Formula, Symmetry, System, Method, Result, experiment
zinc-blende gallium(III) antimonide (110) surface, "F-43m, #216", 8.6 Å film, HSE06@PBE, valence band maximum below the vacuum level 4.77 eV, ionisation energy 4.91 eV ((110) face)
orthorhombic ordered W0.5Mo0.5S1.5Te0.5, "Pmn2_1, #31", -, PBE+D3(BJ), electron effective mass 0.59 m0, -
trigonal ordered MoS1.5Se0.5, "P3m1, #156", -, PBEsol0, calculated largest gap near EF 1.939 eV; calculated highest occupied to lowest unoccupied eigenvalue gap 1.939 eV, "MoS1.5Se0.5 (alloy, P63/mmc): optical gap 1.79 eV (1 layer, photoluminescence)"
MgCuAl2, -, "(001)-oriented slab, about 7 Å thick", PBEsol, work function Φ 3.93 eV, -